At the r²SCAN+rVV10 level, Ga2AlB2N5 (No. 44) (P = 2 GPa) shows a lattice constant a of 2.879 Å, a lattice constant b of 14.40 Å, a lattice constant c of 4.191 Å, a density of 4.932 g/cm³, a mean distance to the nearest neighbour of 1.685 Å and a shortest distance from Al to its first shell of neighbours of 1.865 Å.

At the TPSS level, Ga2Se2Te (I41md) (-4.5% biaxial strain in the (110) plane) shows a volume of 28.0 Å³/atom. When unstrained Ga2Se2Te (I41md) is measured, the volume is 28.26 Å³/atom (diffraction).